{"compound": "ThCr2Si2-type SrCo2Si2", "space_group": "I4/mmm", "method": "BEEF-vdW", "electronic DOS in a window of about ±0.2 eV centered on the Fermi energy [states/eV per atom]": 0.496}
{"compound": "TaW₃Mo₄", "space_group": "Pmmm", "method": "HSE06 hybrid DFT", "V/N [Å^3/atom]": 15.8}
{"compound": "GaZrN₂", "space_group": "C2/m", "method": "GGA-PBEsol", "V/N [Å^3/atom]": 11.2}
{"compound": "Nb₃As", "space_group": "Pm3̄n", "method": "r2SCAN meta-GGA", "formation energy from the elements [eV per atom]": -0.44}
{"compound": "Ba₂LaTaO₆", "space_group": "C2/m", "system": "pressurized to 10 GPa", "method": "r2SCAN+D3(BJ)+SOC", "calculated lowest direct bandgap [eV]": 4.223}
{"compound": "ScAlN₂", "space_group": "R3m", "system": "biaxial ε∥ = +2%, (0001) plane", "method": "BEEF-vdW", "remark": "without LO-TO splitting", "top zone-centre optical mode [cm^-1]": 662}
{"compound": "Rh₅Ge₃", "space_group": "Cmmm", "method": "HISS", "V/N [Å^3/atom]": 13.6}
{"compound": "CsSiTe₃", "space_group": "P1̄", "method": "HISS+SOC", "remark": "doubtful", "orientationally averaged effective hole mass (harmonic average) [m_e]": 1.056}
{"compound": "Ag₅Cu", "space_group": "Pmmm", "method": "vdW-DF-cx", "V/N [Å^3/atom]": 16.1}
{"compound": "LaB₂C₂", "space_group": "P4/mbm", "method": "r2SCAN meta-GGA", "V/N [Å^3/atom]": 11.6, "measured": "volume 11.55 Å³/atom (diffraction)"}
{"compound": "In₄AlPAs₄", "space_group": "Imm2", "system": "pressurized to 4.5 GPa", "method": "evGW@r2SCAN", "calculated E_gap [eV]": 1.41}
{"compound": "Ga₂Se₂S", "space_group": "Cm", "method": "r2SCAN+D3(BJ)", "mean interatomic distance between sulfur and its 3 nearest neighbouring atoms [angstrom]": 2.433, "mean interatomic distance between selenium and its 3 nearest neighbouring atoms [angstrom]": 2.486}